crystal  space group  system  experiment  method  result
Hf2PtS2Se4  Cm  -2% axial strain in the [001] direction  -  r2SCAN+D3(BJ)  lattice constant a 13.95 Å; lattice constant b 3.684 Å; lattice constant c 8.439 Å; density 7.452 g/cm³; mean distance to the nearest neighbour 2.511 Å; shortest distance from Se to its first shell of neighbours 2.516 Å
Al5As4Sb  I-4  +0.75% uniaxial strain along [001]  -  HSE06  lattice constant a 9.103 Å; lattice constant c 5.817 Å; density 3.833 g/cm³; mean distance to the nearest neighbour 2.481 Å; shortest distance from As to its first shell of neighbours 2.462 Å; longest distance from As to its first shell of neighbours 2.475 Å
Au2Sn3Pb  Pn-3m  -  -  r2SCAN  lattice constant a 6.784 Å; density 10.18 g/cm³; mean distance to the nearest neighbour 2.937 Å
Zr2MoSi2  P4/mbm  -  -  r2SCAN  lattice constant a 6.714 Å; lattice constant c 3.799 Å; density 6.487 g/cm³; mean distance to the nearest neighbour 2.564 Å
SrCrFeP2  I-4m2  -  -  r2SCAN  lattice constant a 3.773 Å; lattice constant c 12.27 Å; density 4.894 g/cm³; mean distance to the nearest neighbour 2.474 Å
VClBr3  Pmn21  at 1 GPa  -  r2SCAN+D3(BJ)  lattice constant a 7.456 Å; lattice constant b 6.397 Å; lattice constant c 6.166 Å; density 3.682 g/cm³; mean distance to the nearest neighbour 2.219 Å; shortest distance from Cl to its first shell of neighbours 2.135 Å
Th2NAsO  P3m1  -  -  HSE06  lattice constant a 4.041 Å; lattice constant c 6.969 Å; density 9.585 g/cm³; mean distance to the nearest neighbour 2.498 Å
IrCu  Pm-3m  -  -  r2SCAN  lattice constant a 2.953 Å; density 16.49 g/cm³; mean distance to the nearest neighbour 2.558 Å
Fe3Ni7  C2/m  (001) biaxial strain, ε = +1.5%  -  r2SCAN  lattice constant a 12.95 Å; lattice constant b 3.587 Å; lattice constant c 4.926 Å; density 8.619 g/cm³; mean distance to the nearest neighbour 2.452 Å; shortest distance from Fe to its first shell of neighbours 2.442 Å
ordered AgAsSe0.5S2.5  Cm  at 3 GPa  -  r2SCAN  lattice constant a 13.98 Å; lattice constant b 3.611 Å; lattice constant c 8.969 Å; density 4.727 g/cm³; mean distance to the nearest neighbour 2.361 Å; mean distance from the As site to its 6 nearest neighbours 2.548 Å
AsOF  P21  (010) biaxial strain, ε = -1%  -  rev-vdW-DF2  lattice constant a 3.962 Å; lattice constant b 4.432 Å; lattice constant c 5.576 Å; density 3.747 g/cm³; mean distance to the nearest neighbour 1.816 Å; shortest distance from F to its first shell of neighbours 1.827 Å
indium sulfide  Cc  -3% axial strain in the [010] direction  unstrained In2S3 (β, I41/amd): density = 4.613 g/cm³ (single crystal)  HSE06  lattice constant a 12.41 Å; lattice constant b 6.798 Å; lattice constant c 7.466 Å; density 4.057 g/cm³; mean distance to the nearest neighbour 2.452 Å; shortest distance from S to its first shell of neighbours 2.438 Å
C2H6Cl5TaTe  Cmc21  -  a = 8.023 Å (single crystal, 100 K, single-crystal X-ray diffraction, on the paper's own axes)  HSE06+D3  lattice constant a 8.265 Å; lattice constant b 12.27 Å; lattice constant c 10.95 Å; density 3.085 g/cm³; mean distance to the nearest neighbour 1.647 Å; shortest distance from Te to its first shell of neighbours 2.122 Å
TiSiP  P4/nmm  +1.5% axial strain in the [110] direction  -  r2SCAN  lattice constant a 3.410 Å; lattice constant c 7.690 Å; density 3.971 g/cm³; mean distance to the nearest neighbour 2.497 Å; shortest distance from Si to its first shell of neighbours 2.392 Å; longest distance from Si to its first shell of neighbours 2.695 Å
NbNi2Si2  I4/mmm  -  -  r2SCAN  lattice constant a 3.587 Å; lattice constant c 9.917 Å; density 6.934 g/cm³; mean distance to the nearest neighbour 2.342 Å
Hf5C4O  R-3m  -  -  r2SCAN  lattice constant a 3.282 Å; lattice constant c 39.93 Å; density 12.79 g/cm³; mean distance to the nearest neighbour 2.271 Å; shortest distance from Hf to its first shell of neighbours 2.214 Å; longest distance from Hf to its first shell of neighbours 2.383 Å